Computed values

1. orthorhombic iron disulfide (#58), on the lattice of FeSe2: MS2 directionally averaged hole effective mass (harmonic mean) 1.428 m_e
2. hexagonal LiFe6In3Sb3 (#187): SevenNet-0 (machine-learned potential) (remark: without LO-TO splitting) highest Γ-point phonon frequency 283 cm⁻¹
3. trigonal Cu4In3GaO8 (#164): PBEsol formation energy -1.21 eV atom⁻¹
4. Ba2TiZrO6 (P4/mmm), +1% uniaxial strain along [100]: r2SCAN average volume per atom 13.9 Å3/atom
5. monoclinic HfSSe (#12), at 4.5 GPa: rev-vdW-DF2 average volume per atom 21.6 Å3/atom
6. tetragonal WO3 (P4/ncc): PBEsol average volume per atom 13.6 Å3/atom; vs experiment: volume 13.74 Å³/atom (diffraction)
7. trigonal W2S3Se (#164), +2.4% biaxial strain in the (0001) plane: PBE+D3(BJ) softest optical mode frequency at q = 0 (negative if unstable) 18.02 cm⁻¹
8. tetragonal ZrNbCN (#99), +3% uniaxial strain along [001], other dimensions held: PW91 DOS near E_F (about ±0.4 eV) 0.400 states/eV per atom
9. SnSb (P-6m2): PBEsol DOS near E_F (about ±0.4 eV) 0.540 states/eV per atom
10. Ba2Hg3As2O2 (I4/mmm): PBEsol formation energy -0.98 eV atom⁻¹
11. trigonal lanthanum yttrium oxide (#156), +1.5% uniaxial strain along [0001]: PET-OMAD-S+D3(BJ) (machine-learned potential) (remark: without LO-TO splitting) highest Γ-point phonon frequency 472 cm⁻¹
12. wurtzite cadmium selenide (#186): PBEsol arithmetic mean of the Voigt and Reuss shear moduli 14.95 GPa, isotropic Young's modulus in the Voigt–Reuss–Hill (VRH) scheme 40.91 GPa, second-order elastic constant C11 72.70 GPa, second-order elastic constant C12 44.10 GPa, second-order elastic constant C13 37.49 GPa; vs experiment: shear modulus 15.3 GPa, Young's modulus 50 GPa, C11 70.46 GPa (hexagonal, single crystal, 298 K), C12 45.16 GPa (hexagonal, single crystal, 298 K), C13 38.9 GPa (hexagonal, single crystal, 298 K)
13. rhombohedral AgInGe2O6 (#148): SevenNet-0 (machine-learned potential) average volume per atom 14.5 Å3/atom
14. chalcopyrite zinc tin phosphide: PBEsol formation energy -0.19 eV atom⁻¹; vs experiment: formation enthalpy -86.6 kJ/mol
15. trigonal GaBP2 (#156), +1.6% biaxial strain in the (0001) plane: PET-OMat-S (machine-learned potential) (remark: without LO-TO splitting) highest Γ-point phonon frequency 679 cm⁻¹
16. orthorhombic aluminum tantalate (#36): PBE formation energy -2.72 eV atom⁻¹
17. orthorhombic AgAu2 (#71), -4.5% biaxial strain in the (001) plane, other dimensions held: PET-OMat-S (machine-learned potential) ΔE vs. the undeformed cell 67.89 meV atom⁻¹, avg. in-plane stress (+ = tension) -15.58 GPa
18. MnFe4Pt2Ni3 (Pm): vdW-DF-cx net magnetic moment μ 1.71 Bohr magnetons per atom
19. TaN (P63mc), on the lattice of WN: r2SCAN second-order elastic constant C11 549.1 GPa, second-order elastic constant C12 204.2 GPa, second-order elastic constant C13 247.3 GPa, second-order elastic constant C33 801.8 GPa, second-order elastic constant C44 -2.09 GPa
20. Lu2Sc2Si3 (P-6m2): PBEsol DOS near E_F (about ±0.2 eV) 0.753 states/eV per atom
21. Ba4HfZr3O12 (Im-3m), -1% biaxial strain in the (001) plane: LDA computed direct band gap 3.248 eV
22. trigonal CdPb2SeTe2 (#156): PBEsol mean high-frequency relative permittivity 9.240, long-wavelength index of refraction (isotropic average) 3.040
23. TiHf2NbO8 (P2), +0.75% uniaxial strain along [010]: PBEsol net magnetic moment μ 0.06 Bohr magnetons per atom
24. orthorhombic NbCoCu (#74), +0.8% biaxial strain in the (001) plane: PET-OMat-S (machine-learned potential) average volume per atom 13.4 Å3/atom
25. gold(I) bromide, nanosheet, -1% biaxial strain in its plane: r2SCAN CBM depth below vacuum 3.20 eV
26. ZrPdNi2Si4 (Pm): PBE DOS near E_F (about ±0.4 eV) 0.422 states/eV per atom
27. α-Ti (P63/mmc): PBE DOS near E_F (about ±0.2 eV) 1.082 states/eV per atom
28. ScVNbO6 (P-1): r2SCAN maximum local spin moment 1.000 μ_B
29. Ba5Si3 (I4/mcm): MACE-MPA-0 (machine-learned potential) formation energy -0.33 eV atom⁻¹; vs experiment: Ba5Si3 (P4/ncc): formation enthalpy -339.2 kJ/mol (powder, Knudsen effusion vapour pressures)
30. orthorhombic SnSiO4 (#65): PET-OMat-S+D3(BJ) (machine-learned potential) (remark: without LO-TO splitting) highest Γ-point phonon frequency 815 cm⁻¹
31. trigonal strontium cerate (#156), -2% biaxial strain in the (0001) plane: PBE a-axis length 3.784 Å, length of lattice vector c 6.209 Å, density 5.945 g/cm^3, mean nearest-neighbour distance 2.300 Å, shortest Ce–X distance (X in the first shell) 2.169 Å, longest center-to-vertex distance in the Ce coordination polyhedron 2.541 Å; vs experiment: unstrained SrCeO3 (monoclinic perovskite): density 5.765 g/cm³ (theoretical density)
32. zinc-blende InAs (F-43m), +3% biaxial strain in the (110) plane: AM05 softest optical mode frequency at q = 0 (negative if unstable) 197.9 cm⁻¹